DFT results

When a (101) slab of copper monoxide (CuO) [#131] (t_film = 10.1 Å) is calculated with PBE, the density of states within about 0.2 eV of the Fermi level is 0.558 states/eV per atom.
We ran PBE on TiSiN2O [Cc] and found that its mean electronic relative permittivity is 4.816 and its long-wavelength refractive index (mean over directions) is 2.195.
When the (100) surface of SrZnNF [P4/nmm] (5.5 Å film) is calculated with HSE06@PBE, the electron affinity is 2.58 eV.
When the (11-20) surface of Pb5S3Se2 [R-3m] (8.5 Å film) is calculated with PBEsol, the surface energy is 0.36 J/m².
We ran PBEsol on the (10-10) surface of 4H-ZnSe [P63mc] (10.4 Å film) and found that its surface energy is 0.48 J/m². Experimentally, ZnSe (F-43m) has a surface energy of 0.6 J/m² ((110) face, fracture energy, fracture experiments).
When α-cadmium(II) sulfate [#31] is calculated with r2SCAN, the volume is 12.2 Å³ per atom. Measurements on it find a volume of 12.12 Å³/atom (diffraction).
We ran PBEsol on Mg4S3Te [#6] and found that its static dielectric constant is 7.6.
We ran PBEsol on a (110) film of CuCl (about 9 Å thick, with I for the outermost Cl) and found that its electron affinity is 3.79 eV.